Calculated properties

At the PW91 level, gallium phosphide shows a V/N of 21.2 Å³/atom. In the lab, GaP (F-43m) shows a volume of 20.24 Å³/atom (diffraction).

According to DFT (LDA), ordered Ti₆InSn₀.₅Si₀.₅ (P6̄m2) has a D(E) averaged from about 0.4 eV below to about 0.4 eV above E_F of 1.140 states/eV per atom.

At the GFN1-xTB (tight binding) level, titanium disulfide (P3̄m1) (ε_biax = +1.5% in the (0001) plane, all other strains zero) (remark: doubtful: it relaxed to a cell whose proportions differ from the given one's by over 8%; without LO-TO splitting) shows a highest phonon wavenumber at q = 0 (without LO–TO splitting) of 304 1/cm.

According to PW91, wurtzite gallium antimonide has a V/N of 30.3 Å³/atom.

At the r2SCAN+rVV10 level, Hf₃S₄Se₂ (P3m1) (remark: doubtful: it includes the strain energy of another functional's geometry) shows a heat of formation of -1.77 eV atom⁻¹.

At the DFT-PBEsol level, Cr₂Mn₄VW (R3̄m) (under biaxial strain of +1.5% in the (0001) plane) shows a calculated E_gap of 0.00 eV.

At the PET-OMat-S (machine-learned potential) level, Lu3Sc5Te (P-62m) shows a V/N of 25.9 Å³/atom.

At the DFT-PBE level, Be₂CLi₂Te (P4mm) (remark: doubtful: the cell is unstable against strain in DFT) shows an elastic stiffness coefficient c11 of 153.5 GPa, an elastic stiffness coefficient c12 of 51.02 GPa, an elastic stiffness coefficient c13 of 15.86 GPa, an elastic stiffness coefficient c33 of 71.89 GPa and an elastic stiffness coefficient c44 of -21.63 GPa.

At the rev-vdW-DF2 level, MnNbS₄ (Amm2) (under biaxial strain of +2.4% in the (100) plane) shows a magnetic moment of 0.00 μB/atom.

At the DFT-PBEsol level, ordered MgGe₀.₅Si₀.₅O₃ (R3) shows an a-axis lattice constant of 4.872 Å, a lattice parameter c of 13.67 Å, a density ρ of 4.349 g/cm^3, an avg. NN distance r_NN of 1.859 Å, a shortest center-to-vertex distance in the Si coordination polyhedron of 1.784 Å and a distance from silicon to the furthest atom in its first coordination sphere of 1.850 Å.

According to PW91, BiNbSe₄ (Cmmm) (remark: doubtful) has a D(E) averaged from about 0.2 eV below to about 0.2 eV above E_F of 0.274 states/eV per atom.

According to r2SCAN+rVV10, MoPt₂Se₈Ta (P6̄m2) has a D(E) averaged from about 0.4 eV below to about 0.4 eV above E_F of 0.512 states/eV per atom.

At the rigid-ion Morse (force field) level, Mg₃MnO₆Zn₂ (P3m1) (ordering with P3m1 symmetry, 12% of pairs unlike) shows a total energy with respect to the P3m1 configuration with 25% unlike-atom pairs of -0.008 meV atom⁻¹.

According to DFT-PBE, Ga2AlInAs3Sb (Pmm2) (-3% biaxial strain in the (010) plane) has a D(E) averaged from about 0.2 eV below to about 0.2 eV above E_F of 0.030 states/eV per atom.

According to DFT-PBE, CsCl-type FeTi (remark: doubtful) has an average Fermi velocity of 4.114 10⁵ m/s.

At the SevenNet-0+D3(BJ) (machine-learned potential) level, La₄OS₅ (Cm) (under biaxial strain of -1.2% in the (001) plane) shows a V/N of 24.8 Å³/atom.

At the DFT-PBEsol level, ordered Na₀.₅Li₀.₅NbO₃ (R3) (at 3 GPa) shows a minimum optical phonon frequency ω_min at the Γ point (imaginary modes negative) of 129.5 1/cm, an average ε_∞ of 5.449, an orientationally averaged refractive index in the long-wavelength limit of 2.334 and an extraordinary minus ordinary refractive index of -0.044.

According to DFT-PBEsol, 15R-zinc sulfide (R3m) (under uniaxial strain of -3.6% in the [112̄0] direction, other dimensions fixed) has an effective mass of electrons of 0.18 m₀. Experimentally, unstrained ZnS (phase not stated) has an electron mass of 0.28 m_e (300 K).

According to r2SCAN+D3(BJ), lutetium monosulfide (P6₃mc) has a V/N of 25.4 Å³/atom. In experiments on LuS (Fm-3m), the volume is 18.82 Å³/atom (diffraction).

At the DFT-PBE level, BaBiCdF (P4/nmm) (under uniaxial strain of +2% in the [001] direction, other dimensions fixed) shows a minimum optical phonon frequency ω_min at the Γ point (imaginary modes negative) of 25.24 1/cm.

According to r2SCANh, lithium aluminum disulfide (R3m) (at the lattice parameters of LiAlSe₂) has a calculated lowest direct bandgap of 2.383 eV.

According to PET-OMat-S (machine-learned potential), Co₃FeMnNi₃ (P4mm) has a heat of formation of -0.04 eV atom⁻¹.

According to PBEsol+D3, BiSbS3 (R3m) has a heat of formation of -0.45 eV atom⁻¹.

At the DFT-PBEsol level, trirutile-type magnesium tantalate shows a minimum optical phonon frequency ω_min at the Γ point (imaginary modes negative) of 38.41 1/cm, an average ε_∞ of 5.176, an orientationally averaged refractive index in the long-wavelength limit of 2.275 and an extraordinary minus ordinary refractive index of 0.103. As measured, it has a refractive index of 2.07 (in the basal plane, direct focusing in a polarizing microscope).

According to DFT (LDA), rhombohedral silver bismuth selenide (+3.6% [112̄0] uniaxial strain) has a minimum optical phonon frequency ω_min at the Γ point (imaginary modes negative) of 66.65 1/cm.

According to DFT (LDA), ordered Zr₀.₅Ti₀.₅O₂ (Cmmm) has a calculated E_gap of 2.02 eV. Experiment gives Zr0.5Ti0.5O2 (alloy, Pbcn) a band gap of 3.65 eV (diffuse reflectance at room temperature).

At the RPBE+D4 level, aluminum nitride (applied [0001]–[11̄00] shear of +1.2%) (remark: without LO-TO splitting) shows a highest phonon wavenumber at q = 0 (without LO–TO splitting) of 735 1/cm. In the lab, AlN (F-43m) shows a highest zone-centre phonon of 646 cm⁻¹ (film, infrared spectroscopic ellipsometry).

According to DFT-r2SCAN, A15 Nb₃Pt (Pm3̄n) (under biaxial strain of +3% in the (111) plane) has a D(E) averaged from about 0.2 eV below to about 0.2 eV above E_F of 1.172 states/eV per atom, a strain-induced change in total energy of 26.02 meV atom⁻¹ and an average in-plane normal stress (+ tensile, − compressive) of 8.101 GPa.

According to DFT-r2SCAN, NiW (P4/mmm) has a D(E) averaged from about 0.2 eV below to about 0.2 eV above E_F of 0.852 states/eV per atom and an average Fermi velocity of 4.377 10⁵ m/s.

According to DFT (LDA), MoReTe₄ (P6̄m2) has a D(E) averaged from about 0.2 eV below to about 0.2 eV above E_F of 0.639 states/eV per atom and a maximum atom-resolved spin moment of 0.000 Bohr magnetons.

At the DFT-PBE level, indium phosphide shows a density ρ of 4.587 g/cm^3, an avg. NN distance r_NN of 2.578 Å, an a-axis lattice constant of 5.955 Å and a ⟨d⟩ from the In site to its 4 NNs of 2.578 Å. Experiment gives it a density of 4.79 g/cm³ (theoretical density) and a = 5.87 Å (cubic, single crystal).

At the PET-OMAD-S (machine-learned potential) level, ordered Ge₀.₂Si₀.₈C (P3m1) shows a heat of formation of -0.13 eV atom⁻¹.